DFT results

When a (100)-oriented Cs2GeCl5Br surface (space group I4mm) (d_slab = 11.0 Å) is calculated with HISS, the calculated energy gap is 3.86 eV.

We ran HSE06 on a (100)-oriented AgInGeO4 surface (space group I-4) (d_slab = 5.4 Å) and found that its calculated energy gap is 2.27 eV.

Experimentally, AlP (F-43m) has a band gap of 2.45 eV (300 K). We ran r2SCAN on aluminium phosphide (AlP) (space group P42/mnm) and found that its calculated energy gap is 2.16 eV.

Measurements on bulk URh2Ge2 (phase not stated) find a band gap of 0 eV (a metal, no gap). We ran HSE06 on a (100)-oriented URh2Ge2 surface (space group P4/nmm) (d_slab = 6.2 Å) (remark: not the ground state) and found that its calculated energy gap is 0.00 eV.

Experiment gives bulk CoGe (P213) a band gap of 0 eV (metallic, no gap). When a (001)-oriented surface of cobalt monogermanide (CoGe) (space group Pnma) (d_slab = 9.1 Å) is calculated with HISS, the calculated energy gap is 0.00 eV.

We ran HSEsol on a (11-20)-oriented SrRuAlO6 surface (space group P312) (d_slab = 5.0 Å) and found that its calculated energy gap is 1.02 eV.

We ran HSE12s on a (110)-oriented ScZrP2 surface (space group P4/mmm) (d_slab = 5.2 Å) and found that its calculated energy gap is 0.00 eV.

We ran PBEsol on niobium gallium carbide (Nb2GaC) (space group R-3m) and found that its calculated energy gap is 0.00 eV.